Ca3CTe (P-1) was studied in r2SCAN, where its max. atomic moment equals 0.05 Bohr magnetons, its net magnetization equals 0.00 T and its absolute value of the spin polarization at EF equals 0.00 %.
Within r2SCAN, KCu2Ni2S3 (P4mm, #99) (remark: the magnetic order is undecided) is found to have a max. atomic moment of 1.01 Bohr magnetons, a net magnetization of 0.00 T, an absolute value of the spin polarization at EF of 0.00 % and an energetic preference for ferromagnetism over the lowest-lying alternative ordering of -3.5 meV per magnetic atom.
Within r²SCAN+U, Cr2VO5 (P2_1/c, #14) is found to have a max. atomic moment of 2.36 Bohr magnetons, a net magnetization of 0.00 T and an energetic preference for ferromagnetism over the lowest-lying alternative ordering of -38 meV per magnetic atom.
Within r²SCAN+U, FePO4 (I41/amd) is found to have a max. atomic moment of 4.10 Bohr magnetons, a net magnetization of 0.00 T and an energetic preference for ferromagnetism over the lowest-lying alternative ordering of -48 meV per magnetic atom. In experiments on FePO4 (Pnma), the ordered moment is 4.15 μB (for Fe, at 2 K, by neutron diffraction, on a powder).
FeScAlVN4 (Cm) was studied in r2SCAN, where its max. atomic moment equals 3.18 Bohr magnetons, its net magnetization equals 0.00 T and its absolute value of the spin polarization at EF equals 0.00 %.
Within r2SCAN, Cr3Mn3In2 (P4/mmm, #123) is found to have a max. atomic moment of 3.86 Bohr magnetons, a net magnetization of 0.00 T and an absolute value of the spin polarization at EF of 2 %.
Li2NiMn2AlO8 (C2/m, #12) was studied in r2SCAN, where its max. atomic moment equals 2.52 Bohr magnetons, its net magnetization equals 0.00 T and its energetic preference for ferromagnetism over the lowest-lying alternative ordering equals -2 meV per magnetic atom.
Within r2SCAN, Y3B (R-3m, #166) (remark: the magnetic order is undecided) is found to have a max. atomic moment of 0.45 Bohr magnetons, a net magnetization of 0.07 T, an absolute value of the spin polarization at EF of 16 % and an energetic preference for ferromagnetism over the lowest-lying alternative ordering of -3 meV per magnetic atom.
Within r2SCAN, Mn6AlGe (P4/mmm) is found to have a max. atomic moment of 3.64 Bohr magnetons, a net magnetization of 0.35 T, an absolute value of the spin polarization at EF of 71 % and an energetic preference for ferromagnetism over the lowest-lying alternative ordering of -156 meV per magnetic atom.
Within r²SCAN+rVV10, InAlNbTe5 (P-1) (remark: the magnetic order is undecided) is found to have a max. atomic moment of 0.34 Bohr magnetons, a net magnetization of 0.02 T, an absolute value of the spin polarization at EF of 25 % and an energetic preference for ferromagnetism over the lowest-lying alternative ordering of 0.0 meV per magnetic atom.
Within r²SCAN+rVV10, CoRhBi2 (Pmm2, #25) is found to have a max. atomic moment of 1.82 Bohr magnetons, a net magnetization of 0.24 T, an absolute value of the spin polarization at EF of 26 % and an energetic preference for ferromagnetism over the lowest-lying alternative ordering of 11 meV per magnetic atom.
ZrTa3Fe7Co (P3m1) was studied in r2SCAN, where its max. atomic moment equals 2.61 Bohr magnetons, its net magnetization equals 1.16 T, its absolute value of the spin polarization at EF equals 26 % and its energetic preference for ferromagnetism over the lowest-lying alternative ordering equals 16 meV per magnetic atom.